Crystal  Symmetry  System  expt.  Method  Remark  Result
CdB<sub>2</sub>SiO<sub>6</sub>  R-3  -  -  DD-PBE0  -  calculated smallest direct gap 7.760 eV
SO2  P1  at 0.5 GPa  -  mBEEF  -  calculated smallest direct gap 3.623 eV
CsNbCl6  R-3m  -  -  SCAN+rVV10  -  calculated smallest direct gap 2.404 eV
SrO  P63mc  -  SrO (Fm-3m): smallest direct gap = 5.79 eV (at X, at an unstated temperature, by optical measurements, on a single crystal)  PBEsol  -  calculated smallest direct gap 3.096 eV
BN  Fmm2  under +1.5% shear between [100] and [010]  BN (hexagonal (layered), P63/mmc): smallest direct gap = 6.42 eV (film, 300 K, photocurrent excitation spectroscopy)  HISS  -  calculated smallest direct gap 6.729 eV
MgSnCl6  R-3  -  -  r2SCAN+D3(BJ)  -  calculated smallest direct gap 2.908 eV
HfSn<sub>2</sub>S<sub>6</sub>  P-31m  -  -  HSE03+SOC  -  calculated smallest direct gap 1.561 eV
CsNa<sub>2</sub>Bi  Pmmn  -1.5% strain along the [010] axis, no transverse cell relaxation  -  HSE06  -  calculated smallest direct gap 0.463 eV
InAl<sub>4</sub>SbAs<sub>4</sub>  Imm2  under biaxial strain of +0.5% in the (001) plane  -  TM  -  calculated smallest direct gap 1.061 eV
Mo3WO12  P1  -3% biaxial strain in the (001) plane  -  HSE06  -  calculated smallest direct gap 2.918 eV; energy relative to the unstrained cell 5.726 meV/atom; mean in-plane stress, positive in tension -2.417 GPa
ordered CaS<sub>0.25</sub>Se<sub>0.75</sub>  Cmmm  under biaxial strain of -3.6% in the (001) plane  -  DD-RSH-CAM  -  calculated smallest direct gap 3.324 eV
CdZn<sub>4</sub>S<sub>4</sub>Se  I-4m2  -  -  HSE06  -  calculated smallest direct gap 2.707 eV; hole mass (harmonic mean over directions) 0.406 m_e
La<sub>2</sub>ScSbTe<sub>6</sub>  Cm  -  -  rVV10  -  calculated smallest direct gap 0.857 eV
Sn<sub>3</sub>SeS<sub>5</sub>  P3m1  under biaxial strain of +1.5% in the (0001) plane  -  HSE06+D3(BJ)  -  calculated smallest direct gap 2.177 eV; energy relative to the unstrained cell 4.983 meV/atom; mean in-plane stress, positive in tension 2.340 GPa
K<sub>3</sub>TaSeTe<sub>3</sub>  R3m  -  -  DD-r2SCANH  -  calculated smallest direct gap 2.763 eV
Sc<sub>2</sub>AlN<sub>3</sub>  Immm  external pressure of 6 GPa  -  SCAN0  -  calculated smallest direct gap 3.832 eV
RbTe  Pbam  with the lattice vectors of CsTe  -  PBEsol  -  calculated smallest direct gap 0.855 eV
Ga<sub>5</sub>NP<sub>4</sub>  I-4  -  -  HSE06  -  calculated smallest direct gap 2.349 eV
Pb<sub>2</sub>SnCl<sub>6</sub>  R-3m  -  -  rVV10  -  calculated smallest direct gap 2.558 eV
GeSi<sub>2</sub>  I4<sub>1</sub>/amd  uniaxial strain ε = +1% along [100]  -  sX-LDA  -  calculated smallest direct gap 0.645 eV
Rb<sub>5</sub>CuSb<sub>2</sub>  R-3m  with the lattice vectors of K<sub>5</sub>CuSb<sub>2</sub>  -  PBEsol  -  calculated smallest direct gap 1.340 eV
perovskite KZnF3  Pm-3m  +3% biaxial strain in the (001) plane, other dimensions held  -  HSE06  -  calculated smallest direct gap 7.508 eV
Zn<sub>2</sub>SnSiN<sub>4</sub>  Pm  -  -  optB88-vdW  -  calculated smallest direct gap 0.168 eV
LiCuS  P-6m2  -  -  r2SCAN  doubtful: the gap is so narrow that the bands may be crossed or inverted  calculated smallest direct gap 1.117 eV
Y<sub>2</sub>TeSeF<sub>2</sub>  C2/m  under biaxial strain of -0.5% in the (010) plane  -  PBEsol  -  calculated smallest direct gap 0.848 eV
K2MgH3F  Immm  at 6 GPa  -  HSE06  -  calculated smallest direct gap 5.385 eV
BeMgSe<sub>2</sub>  I-42d  -  -  HSE06  -  calculated smallest direct gap 3.675 eV
CsKIn<sub>2</sub>O<sub>2</sub>  Cm  under +1.2% shear between [001] and [010]  -  AM05  -  calculated smallest direct gap 1.395 eV
Li<sub>2</sub>PbSSe<sub>2</sub>  Cmc2<sub>1</sub>  -  -  HSE06  -  calculated smallest direct gap 1.869 eV
ordered In<sub>0.75</sub>Al<sub>0.25</sub>Sb  P3m1  -  -  HSE06  -  calculated smallest direct gap 0.699 eV
ilmenite-type NaNbO3  R-3  -2% biaxial strain in the (0001) plane  unstrained NaNbO3 (Pbcm): smallest direct gap = 4.45 eV (295 K, spectroscopic ellipsometry)  HSE06  -  calculated smallest direct gap 5.754 eV
InHI  Immm  -  -  evGW0@PBEsol  -  calculated smallest direct gap 2.716 eV